Computed values

Crystal	Space group	System	Method	Volume [Å³/atom]	measured
antifluorite Rb<sub>2</sub>Se	Fm-3m, #225	1 GPa	PBEsol	39.5	Rb2Se (Fm-3m) at ambient pressure: volume = 42.97 Å³/atom (diffraction)
NaCl-type CaTe	-	2 GPa	PET-MAD-S 1.6 (machine-learned potential)	31.1	CaTe (Fm-3m) at ambient pressure: volume = 31.93 Å³/atom (diffraction)
TiVC2	P-4m2	-	PET-MAD-S 1.6 (machine-learned potential)	12.3	-
H-phase Ti<sub>2</sub>AlC	-	5 GPa	SevenNet-0 (machine-learned potential)	13.5	-
HfMo2	Fd-3m	-	RPBE	18.5	volume = 18.13 Å³/atom (diffraction)
Au<sub>2</sub>CuIn	P-6m2, #187	-	PBEsol	17.0	-
ZnTe	-	-	PET-MAD-S 1.6 (machine-learned potential)	28.5	volume = 28.08 Å³/atom (diffraction)
NaCl-type KBr	-	-	PET-OMAD-S (machine-learned potential)	35.1	volume = 35.94 Å³/atom (diffraction)